Calculated properties

hexagonal Pd2Ge in P-62m by revTPSS → atomic volume 14.6 Å^3/atom
Ag2RbSbS4 in P3_221, trigonal by r2SCAN+rVV10 → atomic volume 26.2 Å^3/atom [measured: volume 26.49 Å³/atom (diffraction)]
demicheleite-(Cl) (bismuth sulfochloride) in Pnma, orthorhombic by HSEsol → atomic volume 25.8 Å^3/atom [measured: volume 25.79 Å³/atom (diffraction)]
gillespite I (FeBaSi4O10) by AM05 → atomic volume 14.5 Å^3/atom [measured: volume 14.19 Å³/atom (diffraction)]
PdK2Se10 in Pbam, orthorhombic by revPBE+D3 → atomic volume 27.4 Å^3/atom
MnNa2Ge2Se6 in I4/mcm, tetragonal by revTPSS → atomic volume 26.2 Å^3/atom [measured: volume 26.19 Å³/atom (153 K, diffraction)]
LaIn3 in Pm-3m by rev-vdW-DF2 → atomic volume 26.9 Å^3/atom
palladium thiophosphate (Pd3P2S8) in P-3m1, trigonal by DFT-PBEsol → atomic volume 23.3 Å^3/atom [measured: volume 22.54 Å³/atom (diffraction)]
CaTe2O5 in P21/c by RPBE → atomic volume 20.1 Å^3/atom [measured: volume 16.87 Å³/atom (293 K, diffraction)]
chromium(II) chloride (CrCl2) in Pnnm, orthorhombic by DFT (LDA) → atomic volume 19.2 Å^3/atom [measured: volume 22.88 Å³/atom (diffraction)]
portlandite calcium hydroxide by DFT (LDA) → atomic volume 9.8 Å^3/atom [measured: volume 11.04 Å³/atom (diffraction)]
Mg3SrSiN4 in I4_1/a, tetragonal by r2SCANh → atomic volume 12.4 Å^3/atom [measured: volume 12.40 Å³/atom (293 K, diffraction)]
α-cesium antimony chloride in P321, trigonal by optB86b-vdW → atomic volume 32.2 Å^3/atom [measured: volume 33.68 Å³/atom (diffraction)]
TaFe2 in P63/mmc by DFT (r2SCAN) → atomic volume 13.5 Å^3/atom
Al20Ti2La in Fd-3m, cubic by r2SCAN0 → atomic volume 17.0 Å^3/atom [measured: volume 17.52 Å³/atom (298 K, diffraction)]
cubic BaSnO3 in Pm-3m by DFT (r2SCAN) → atomic volume 14.2 Å^3/atom [measured: volume 13.87 Å³/atom (diffraction)]
B2 AlSc by optB88-vdW → atomic volume 19.1 Å^3/atom
dolomite calcium magnesium carbonate in R-3, rhombohedral by r2SCAN0 → atomic volume 10.5 Å^3/atom [measured: volume 10.72 Å³/atom (diffraction)]
C15 Fe2Lu by vdW-DF3-opt2 → atomic volume 14.6 Å^3/atom
yttrium tetraboride (YB4) in P4/mbm, tetragonal by vdW-DF2 → atomic volume 10.4 Å^3/atom [measured: volume 10.16 Å³/atom (diffraction)]
Pb3Y5 in P6_3/mcm, hexagonal by BEEF-vdW → atomic volume 29.9 Å^3/atom
La5Ge3 in P6_3/mcm, hexagonal by LAK → atomic volume 32.2 Å^3/atom
CsCu2I3 in Cmcm by rev-vdW-DF2 → atomic volume 34.3 Å^3/atom [measured: volume 35.30 Å³/atom (diffraction)]
iron orthotitanate (Fe2TiO4) in Imma, orthorhombic by r2SCAN0 → atomic volume 10.9 Å^3/atom [measured: Fe2TiO4 (Fd-3m): volume 11.14 Å³/atom (diffraction)]
LiH in Fm-3m by hybrid DFT (HSE06) → atomic volume 7.9 Å^3/atom [measured: volume 8.16 Å³/atom (diffraction)]
aluminum arsenide (AlAs) by DFT-PBEsol → atomic volume 22.9 Å^3/atom [measured: volume 22.67 Å³/atom (diffraction)]
rock-salt praseodymium arsenide by AM05 → atomic volume 27.1 Å^3/atom [measured: volume 26.96 Å³/atom (diffraction)]
ErPt2 in Fd-3m by r2SCANh → atomic volume 18.1 Å^3/atom [measured: volume 18.11 Å³/atom (diffraction)]
Hg6Cs2S7 in P4_2nm, tetragonal by MS2 → atomic volume 27.9 Å^3/atom [measured: volume 27.62 Å³/atom (215 K, diffraction)]
Cs2W3O12Te in P6_3, hexagonal by rVV10 → atomic volume 16.4 Å^3/atom [measured: volume 16.03 Å³/atom (296 K, diffraction)]
Ca2InNbO6 in P21/c by r2SCAN0 → atomic volume 12.3 Å^3/atom [measured: volume 12.52 Å³/atom (diffraction)]
Al4W in Cm, monoclinic by hybrid DFT (HSE06) → atomic volume 15.9 Å^3/atom